DFT results

Formula  Space group  System  Theory  Result  measured
V₂Ce₃N₆  I4/mmm  -  r²SCAN  modulus of rigidity 102 GPa; elastic modulus (E) 255 GPa  -
AlB2-type TaB₂  P6/mmm  compare: mixture  RPBE  Eg (RPBE) 0.00 eV  band gap = 0 eV (metallic, no gap)
ScNi4Be  Cmmm  -  r²SCAN  volume per atom 12 Å3/atom  -
MnBr₂·2H₂O  C2/m  -  r²SCAN+U+rVV10  ρ 3.22 g/cc  density = 3.102 g/cm³ (single crystal, 298 K, X-ray density, X-ray Weissenberg)
LiLa2NbO6  P21/c  -  r²SCAN  ρ 6.10 g/cc; E_hull (compound itself excluded from the hull) 5 meV/atom; cohesive energy Ec 6.61 eV per atom  -
ZnCo₂Fe₂  R3̄m  -  r²SCAN  volume per atom 12 Å3/atom  -
rock-salt CuBr  -  -  HSE06  calculated Eg (direct) 3.73 eV  CuBr (F-43m): band gap = 2.94 eV (298 K)
alpha-ZrNI  -  start: r²SCAN  G0W0@r²SCAN  minimum direct G0W0 band gap (r2SCAN starting point) 2.79 eV; G₀W₀/r²SCAN gap difference Eg(direct) − Eg(fundamental) 0.00 eV  -
VFeIrBe  F-43m  -  r²SCAN  ρ 11.26 g/cc; cohesive energy Ec 5.47 eV per atom; total density of states (TDOS) at EF 0.06 per eV per atom  -
CrMgP₂O₇  P1̄  -  r²SCAN+U  maximum on-site magnetic moment 3.13 μ_B; magnetic polarization J 0.00 T; min(E_non-FM) − EFM -4 meV per magnetic atom  -
NaP  P2₁2₁2₁  -  r²SCAN+rVV10  volume per atom 21 Å3/atom  volume = 21.60 Å³/atom (diffraction)
Ce₄SrO₉  I4̄  -  r²SCAN  ρ 6.33 g/cc; E_hull (compound itself excluded from the hull) 50 meV/atom; cohesive energy Ec 6.66 eV per atom  -